First-principles data

| formula | space group | theory | result | measured |
|---|---|---|---|---|
| La2 O9 Si1 Ti2 | C2/m | DFT-PBEsol | atomic volume 12.3 Å3/atom | volume 12.42 Å³/atom (diffraction) |
| Cd1 Mg1 Te3 Zn1 | Cc | DD-PBE0 | calculated band-gap energy 2.28 eV | - |
| Co2 Ga2 Ge1 | P$\bar{3}$m1 | SCAN | atomic volume 13.1 Å3/atom | - |
| MnCrB2 | Amm2 | PET-OMat-S (machine-learned potential) | heat of formation -0.50 eV/atom | - |